DFT results

At the r2SCAN+rVV10 level, TlBa6TiRu4O18 in P-3m1 (remark: the magnetic order is undecided) shows a maximum local magnetic moment of 1.28 Bohr magnetons, a saturation magnetization of 0.00 T, a magnitude of the spin polarisation of the Fermi-level density of states of 0.00 % and a magnetic energy difference ΔE = E_other − E_FM (lowest-energy other order) of -34 meV per magnetic atom.
According to r²SCAN, VCoP in Pnma has a maximum local magnetic moment of 1.23 Bohr magnetons, a saturation magnetization of 0.00 T, a magnitude of the spin polarisation of the Fermi-level density of states of 0.00 % and a magnetic energy difference ΔE = E_other − E_FM (lowest-energy other order) of -33 meV per magnetic atom.
In the lab, BaIrO3 (C2/m) shows a net moment of 0.006 μB/atom (a weak ferromagnet's, saturated only at 20 T, at 5 K). At the r²SCAN level, 9M-BaIrO3 (remark: the magnetic order is undecided) shows a maximum local magnetic moment of 0.29 Bohr magnetons, a saturation magnetization of 0.00 T, a magnitude of the spin polarisation of the Fermi-level density of states of 0.00 % and a magnetic energy difference ΔE = E_other − E_FM (lowest-energy other order) of -1 meV per magnetic atom.
According to r²SCAN, LaMgCo4 in F-43m has a maximum local magnetic moment of 1.65 Bohr magnetons, a saturation magnetization of 0.68 T and a magnitude of the spin polarisation of the Fermi-level density of states of 77 %.
According to r2SCAN+U, Ce9Cu2O20 in I41/a (remark: the magnetic order is undecided) has a maximum local magnetic moment of 0.61 Bohr magnetons, a saturation magnetization of 0.00 T and a magnetic energy difference ΔE = E_other − E_FM (lowest-energy other order) of -1 meV per magnetic atom.
According to r²SCAN, NaCu2Ta4O12 in Immm (remark: the magnetic order is undecided) has a maximum local magnetic moment of 0.40 Bohr magnetons, a saturation magnetization of 0.05 T, a magnitude of the spin polarisation of the Fermi-level density of states of 100 % and a magnetic energy difference ΔE = E_other − E_FM (lowest-energy other order) of 1.2 meV per magnetic atom.
According to r²SCAN, Rh in P-31m has a maximum local magnetic moment of 0.73 Bohr magnetons, a saturation magnetization of 0.16 T and a magnitude of the spin polarisation of the Fermi-level density of states of 12 %.
According to r2SCAN+rVV10, TiBrCl in R3m (remark: the magnetic order is undecided) has a maximum local magnetic moment of 1.44 Bohr magnetons and a saturation magnetization of 0.00 T.
According to r²SCAN, Gd2O2(CO3) in Pbcn has a maximum local magnetic moment of 6.86 Bohr magnetons, a saturation magnetization of 0.00 T and a magnetic energy difference ΔE = E_other − E_FM (lowest-energy other order) of -2.2 meV per magnetic atom.
According to r²SCAN, EuAg23MgAl7F48 in P1 (remark: the magnetic order is undecided) has a maximum local magnetic moment of 6.39 Bohr magnetons, a saturation magnetization of 0.07 T, a magnitude of the spin polarisation of the Fermi-level density of states of 73 % and a magnetic energy difference ΔE = E_other − E_FM (lowest-energy other order) of 0.0 meV per magnetic atom.
In the lab, GdTaO4 (C2/c) shows a saturation moment per atom of 1.147 μB (powder, saturating magnetisation at 2 K and 9 T). According to r2SCAN+rVV10, M'-GdTaO4 has a maximum local magnetic moment of 6.87 Bohr magnetons, a saturation magnetization of 0.00 T and a magnetic energy difference ΔE = E_other − E_FM (lowest-energy other order) of -1 meV per magnetic atom.
At the PBE0 level, FeSi22O44(PO4) in P1 (remark: the magnetic order is undecided) shows a maximum local magnetic moment of 3.82 Bohr magnetons and a saturation magnetization of 0.06 T.
According to r2SCAN+rVV10, Mg14Sb9 in R-3m has a maximum local magnetic moment of 0.20 Bohr magnetons, a saturation magnetization of 0.00 T and a magnetic energy difference ΔE = E_other − E_FM (lowest-energy other order) of -35 meV per magnetic atom.
According to r2SCAN+rVV10, Na2EuInSb2 in Pmc21 has a maximum local magnetic moment of 6.89 Bohr magnetons, a saturation magnetization of 0.00 T, a magnitude of the spin polarisation of the Fermi-level density of states of 0.00 % and a magnetic energy difference ΔE = E_other − E_FM (lowest-energy other order) of -8 meV per magnetic atom.
According to r2SCAN+U, Na3Dy4AgCu24O32 in Im-3 (remark: 4f moments left out) has a maximum local magnetic moment of 0.60 Bohr magnetons, a saturation magnetization of 0.00 T and a magnetic energy difference ΔE = E_other − E_FM (lowest-energy other order) of -69.6 meV per magnetic atom.
At the r²SCAN level, GdMoN3 in C2/c shows a maximum local magnetic moment of 6.89 Bohr magnetons, a saturation magnetization of 0.00 T and a magnetic energy difference ΔE = E_other − E_FM (lowest-energy other order) of -3 meV per magnetic atom.
At the r²SCAN level, KSbO3-type La3Ir3O11 (remark: the magnetic order is undecided) shows a maximum local magnetic moment of 0.44 Bohr magnetons, a saturation magnetization of 0.03 T, a magnitude of the spin polarisation of the Fermi-level density of states of 41 % and a magnetic energy difference ΔE = E_other − E_FM (lowest-energy other order) of -12 meV per magnetic atom.
At the r2SCAN+rVV10 level, VBr3 in R-3 (remark: the magnetic order is undecided) shows a maximum local magnetic moment of 1.82 Bohr magnetons and a saturation magnetization of 0.00 T.
At the r²SCAN level, HfCoSi in Pnma shows a maximum local magnetic moment of 0.80 Bohr magnetons, a saturation magnetization of 0.22 T, a magnitude of the spin polarisation of the Fermi-level density of states of 16 % and a magnetic energy difference ΔE = E_other − E_FM (lowest-energy other order) of 17 meV per magnetic atom.
At the r2SCAN+rVV10 level, MnIn23As8Se23Br in Cm (remark: the magnetic order is undecided) shows a maximum local magnetic moment of 4.30 Bohr magnetons, a saturation magnetization of 0.04 T and a magnetic energy difference ΔE = E_other − E_FM (lowest-energy other order) of 0.0 meV per magnetic atom.
At the r2SCAN+U level, Mo5O12 in P213 shows a maximum local magnetic moment of 1.65 Bohr magnetons, a saturation magnetization of 0.00 T and a magnetic energy difference ΔE = E_other − E_FM (lowest-energy other order) of -15 meV per magnetic atom.